Crystal	Symmetry	Method	V/N [Å³ per atom]	measured
CuAlSn2As4	I-4	HSE06 hybrid DFT	25	-
NaZnMoO4(OH)	P212121	r²SCAN+rVV10	12	NaZnMoO4(OH) (Pnma): volume 12.46 Å³/atom (diffraction)
Ag2PbBr4	P4/mmm	r2SCAN meta-GGA	30	-
Nb3GaN	Cmcm	r2SCAN meta-GGA	15	-
Sc2TcZn3	R-3m	r2SCAN meta-GGA	16	-
VAs2	C2/m	r2SCAN meta-GGA	16	-
NaZnN3Te	Aem2	r2SCAN meta-GGA	16	-
W2ReOs4BeB2	P4/mbm	r2SCAN meta-GGA	12	-